{"compound": "tetragonal Al3SbAs2", "space_group": "No. 119", "method": "DFT-LDA", "transverse speed of sound in a polycrystal [km/s]": 3.027, "elastic Debye temperature [K]": 346.7}
{"compound": "wurtzite BeO", "system": "(0001)-plane biaxial strain: -0.5%", "method": "r2SCAN meta-GGA", "calculated band gap [eV]": 8.64, "lab value": "unstrained BeO (P63mc): band gap 10.6 eV"}
{"compound": "β-NiAl", "method": "WC", "volume [Å³/atom]": 11.9, "lab value": "volume 11.96 Å³/atom (diffraction)"}
{"compound": "zinc-blende AlP", "space_group": "F-43m", "system": "+0.75% shear strain between [001] and [110]", "method": "HSE06 hybrid DFT", "calculated smallest direct gap [eV]": 4.136, "lab value": "unstrained AlP (zincblende, F-43m): smallest direct gap 3.62 eV (298 K)"}
{"compound": "tetragonal GaInN2", "space_group": "No. 115", "method": "DFT (PBEsol)", "energy of formation [eV/atom]": -0.27}
{"compound": "cubic BAs", "space_group": "F-43m", "system": "-2.4% biaxial strain in the (001) plane", "method": "PBE+D3", "calculated band gap [eV]": 0.87, "lab value": "unstrained BAs (cubic (zinc blende), F-43m): band gap 1.82 eV (single crystal, 300 K, UV-visible absorption)"}
{"compound": "monoclinic GeO2", "space_group": "No. 9", "method": "MACE-MPA-0 (machine-learned potential)", "energy of formation [eV/atom]": -1.79, "lab value": "GeO2 (phase not stated): formation enthalpy -580 kJ/mol (298 K)"}
{"compound": "vacancy-ordered double perovskite Cs2PbCl6", "space_group": "Fm-3m", "method": "GLLB-SC", "calculated band gap [eV]": 3.08}
{"compound": "AlAs", "method": "GFN1-xTB (tight binding)", "volume [Å³/atom]": 21.7, "lab value": "volume 22.67 Å³/atom (diffraction)"}
{"compound": "CuRhO2", "space_group": "C2/m", "method": "DFT (PBEsol)", "calculated band gap [eV]": 0.65, "lab value": "CuRhO2 (R-3m): optical gap 1.9 eV (roughly, at an unstated temperature, by diffuse reflectance, on a powder)"}
{"compound": "gray antimony (Sb)", "method": "DFT (PBE)", "remark": "doubtful", "density of states within about 0.2 eV of the Fermi level [states/eV per atom]": 0.058}
{"compound": "Hg2STe", "space_group": "P-4m2", "system": "on the lattice of Cd2STe", "method": "HSE06 hybrid DFT", "calculated band gap [eV]": 0.00}
{"compound": "antifluorite Li2S", "space_group": "Fm-3m", "method": "PBEsol+SOC", "mean electron mass [m_e]": 0.39}
{"compound": "YGaN2", "space_group": "P-4m2", "method": "r2SCAN meta-GGA", "energy of formation [eV/atom]": -1.00}
{"compound": "delafossite ScCuO2", "space_group": "No. 166", "method": "DFT (PBEsol)", "shear modulus (Hill average) [GPa]": 46.27, "Young's modulus (Hill average) [GPa]": 125.8, "elastic constant C11 [GPa]": 217.6, "elastic constant C12 [GPa]": 72.16, "elastic constant C13 [GPa]": 108.8}
{"compound": "cubic TiRu", "space_group": "No. 221", "system": "cell parameters taken from ZrRu", "method": "WC", "density of states within about 0.2 eV of the Fermi level [states/eV per atom]": 0.287, "mean Fermi velocity [10⁵ m/s]": 5.164}
{"compound": "rock salt ZrN", "system": "(001)-plane biaxial strain: +2.4%", "method": "r2SCAN meta-GGA", "resistivity from phonons at 300 K (in the basal plane) [μΩ cm]": 21.06, "resistivity from phonons at 300 K (along c) [μΩ cm]": 14.48, "electron-phonon coupling constant λ": 0.999, "electrons' mean free path at 300 K [nm]": 3.883, "lab value": "unstrained ZrN (Fm-3m): electron–phonon coupling constant 0.67; unstrained ZrN (NaCl type, Fm-3m): resistivity 13.6 μΩ cm (298 K); unstrained ZrN (cubic, Fm-3m): resistivity 20 μΩ cm (293 K)"}
{"compound": "AlB2-type MgB2", "space_group": "No. 191", "system": "under uniaxial strain of -1.5% in the [11-20] direction, other dimensions fixed", "method": "DFT (PBEsol)", "mean distance to the nearest neighbour [Å]": 1.993, "shortest distance from B to its first shell of neighbours [Å]": 1.753, "longest distance from B to its first shell of neighbours [Å]": 1.758}
{"compound": "tetragonal GaAlSb2", "space_group": "No. 115", "system": "(001)-plane biaxial strain: +2.4%", "method": "rSCAN", "hole mass (harmonic mean over directions) [m_e]": 0.103, "energy relative to the unstrained cell [meV/atom]": 8.965, "mean in-plane stress, positive in tension [GPa]": 2.006}
{"compound": "B1 NaI", "method": "r2SCAN meta-GGA", "mean electron mass [m_e]": 0.28}
{"compound": "cubic ScAuSi", "space_group": "No. 216", "method": "DFT-LDA", "calculated smallest direct gap [eV]": 1.683}
{"compound": "L12 ScGa3", "space_group": "Pm-3m", "system": "-0.75% biaxial strain in the (111) plane", "method": "DFT (PBE)", "calculated band gap [eV]": 0.00, "lab value": "unstrained ScGa3 (Pm-3m): band gap 0 eV (a metal, no gap)"}
{"compound": "CsCl-type YAu", "method": "DFT (PBEsol)", "volume [Å³/atom]": 22.3, "lab value": "volume 22.54 Å³/atom (diffraction)"}
{"compound": "trigonal Zn2SSe", "space_group": "No. 156", "system": "(0001)-plane biaxial strain: -0.8%", "method": "DFT (PBE)", "volume [Å³/atom]": 21.5}